Computed values

1. LiZrNO in Pmmn, #59: DFT (LDA) (remark: doubtful: it includes the strain energy of another functional's geometry) ΔEf -2.44 eV/atom
2. BeLi2Br4 in I-42m: DFT-HSE06 ΔEf -1.51 eV/atom
3. Ba₃Al₃Ge₂SbO₁₄ in P321, #150: SevenNet-l3i5+D3(BJ) (machine-learned potential) volume per atom 14.4 Å³ per atom
4. CdZn₃Se₃Te in Pmm2, #25: HISS+SOC (remark: without LO-TO splitting) maximum zone-center phonon frequency (no LO-TO splitting) 229 cm⁻¹
5. Ti₂Au₃ in C2/m, #12: DFT-PBEsol net magnetization 0.27 μ_B/atom
6. Lu₃Y₂GaN₆ in P6̄m2, #187, lattice parameters set to Sc₃Y₂GaN₆ values: DFT-PBEsol min. optical phonon freq. at Γ (imag. as negative) 71.48 cm⁻¹
7. Hg3Al3S3IBr2 in P31m: DFT (LDA) reciprocal of the direction-averaged inverse hole effective mass 0.186 m_e
8. Ta₂W₃Nb₂ in R3̄m, #166: BEEF-vdW ΔEf -0.05 eV/atom
9. CrB-type vanadium monoboride: DFT-HSE06 (remark: doubtful: it includes the strain energy of another functional's geometry) ΔEf -1.00 eV/atom; vs experiment: formation enthalpy -138.49 kJ/mol (298 K)
10. NaCaLaF6 in P3, -2% biaxial strain in the (0001) plane: DFT (LDA) volume per atom 12.2 Å³ per atom
11. ScCu3In2O6 in P-3m1: GW (G0W0@PBEsol) computed Eg 1.60 eV
12. ZnGa₂HfN₄ in I4̄2m, #121: DFT (LDA) relative permittivity εr (electronic contribution, averaged over directions) 6.439, direction-averaged n(0) 2.537, linear birefringence (e-ray index minus o-ray index) 0.057
13. Co₃NiCu₂In₂ in Fmmm, #69: DFT-r2SCAN (remark: doubtful: the cell and its end members may not have kept one structure) E_mix (ref. Ni₂CuIn and Co₂CuIn, both P4/mmm) 26.15 meV/atom
14. Mn₂CoSn in F4̄3m, #216, +1% (111) biaxial strain: MS-PBEl (remark: doubtful: the run may have ended in a false, metastable or unconverged electronic or spin state) net magnetization 2.21 μ_B/atom; vs experiment: unstrained Mn2CoSn (F-43m): saturation moment per atom 0.745 μB (polycrystal, 5 K, SQUID)
15. marcasite osmium dinitride: HSEsol (remark: without LO-TO splitting) maximum zone-center phonon frequency (no LO-TO splitting) 986 cm⁻¹
16. CaVZnF6 in P312, +3.6% biaxial strain in the (0001) plane, other dimensions held: DFT-PBEsol largest local magnetic moment (spin contribution) 2.377 μB, total energy per atom referenced to zero strain 19.15 meV/atom, average of the two in-plane principal stresses (tension taken as positive) 6.054 GPa
17. Si₅GeP₆ in Cm, #8: rVV10 (remark: doubtful: the gap is so narrow that the bands may be inverted) reciprocal of the direction-averaged inverse hole effective mass 0.334 m_e
18. thortveitite-type scandium pyrogermanate in C2/m, #12: DFT-r2SCAN Γ-point frequency of the computational cell's topmost phonon branch 1032 cm⁻¹
19. silver zinc phosphate in I4̄, #82, (001) in-plane biaxial strain of +1.6%, no out-of-plane cell relaxation: revM06 computed Eg (direct) 6.369 eV, total energy per atom referenced to zero strain 3.505 meV/atom, average of the two in-plane principal stresses (tension taken as positive) 2.636 GPa
20. lithium potassium sulfate in F4̄3m, #216: MACE-MPA-0 (machine-learned potential) GH 10.27 GPa, E_Hill 28.66 GPa, C11 48.00 GPa, C12 44.09 GPa, C44 25.64 GPa, ν_VRH 0.395
21. LaNiO₄ in P1̄, #2, uniaxially strained by -2% along [001]: PBEsol+DMFT largest persistent d-electron local moment in the paramagnet 1.051 μB, instantaneous d-shell moment (maximum over sites) 1.358 μB
22. Li₄NCl in R3̄m, #166, -1% (0001) biaxial strain: PET-OMat-S (machine-learned potential) lattice thermal conductivity at 300 K, averaged over x, y and z 2.784 W/mK, in-plane (⊥ c) lattice thermal conductivity at 300 K 3.164 W/mK, lattice thermal conductivity κL along c at 300 K 2.025 W/mK, directionally averaged lattice thermal conductivity at 300 K without isotope scattering 2.812 W/mK
23. Sc2RuIr in Fm-3m: DFT-HSE06 ΔEf -1.03 eV/atom
24. Zn₂Cd₂OTe₃ in C2, #5: DFT-HSE06 computed Eg 0.86 eV
25. Li3VTe4 in P-43m: DFT-PBEsol (remark: doubtful) relative permittivity εr (electronic contribution, averaged over directions) 4.821, direction-averaged n(0) 2.196
26. orthorhombic barium disilicide in Pnma, #62, +1.6% (010) biaxial strain: evGW@r²SCAN computed Eg (direct) 1.733 eV; vs experiment: BaSi2 (Pnma): smallest direct gap 1.39 eV (film, 500 nm, 295 K, direct absorption edge from photocurrent spectrum)
27. Sr₂Sn in Fm3̄m, #225: PET-OMAD-S (machine-learned potential) volume per atom 41.2 Å³ per atom; vs experiment: Sr2Sn (Pnma): volume 37.94 Å³/atom (diffraction)
28. 4H-copper: DFT-r2SCAN bulk modulus K 161 GPa; vs experiment: Cu (phase not stated): bulk modulus 137.3 GPa (single crystal, 298 K, from measured C11 and C12, resonant ultrasound spectroscopy)
29. MoNb₃C₂N₂ in P4/mmm, #123: DFT-r2SCAN computed Eg 0.00 eV
30. Ga₂GeTe in I4̄2d, #122, (001) in-plane biaxial strain of +3%, no out-of-plane cell relaxation: DFT-HSE06 computed Eg (direct) 0.531 eV, total energy per atom referenced to zero strain 16.77 meV/atom, average of the two in-plane principal stresses (tension taken as positive) 3.119 GPa
31. MgAl₂GeN₄ in I4̄2m, #121, +3% (100) biaxial strain: SevenNet-0 (machine-learned potential) total energy per atom referenced to zero strain 13.13 meV/atom, average of the two in-plane principal stresses (tension taken as positive) 6.018 GPa
32. LiCu₃TiTe₄ in P4̄3m, #215, +3% (111) biaxial strain: HSEsol+SOC min. optical phonon freq. at Γ (imag. as negative) 57.10 cm⁻¹